When Au₆Ag (space group C2/m) is calculated with EAM (force field), the Voigt–Reuss–Hill shear modulus is 29.79 GPa and the Young's modulus E in the Hill approximation is 84.11 GPa.

We ran PBEsol on a neutral tellurium monovacancy (site 1 of 2) in Te₂Se₇ (space group P1) (supercell of 36 atoms) and found that its mean outward relaxation of the nearest neighbours around the defect is -0.115 Å and its largest displacement of a host atom is 0.252 Å.

Experimentally, undoped Ba2ZrTiO6 (alloy, Pm-3m) has a band gap of 3.3 eV (diffuse reflectance). We ran PBE on neutral interstitial barium in Ba₂ZrTiO₆ (space group Fm3̄m) (supercell of 30 atoms) and found that its calculated largest energy gap near the Fermi level is 1.719 eV and its calculated HOMO-LUMO energy gap ΔEHL is 0.000 eV.

We ran LDA on the (001) surface of MnZnTe₂ (space group Pnnm) (slab thickness = 4.2 Å) and found that its work function is 5.13 eV.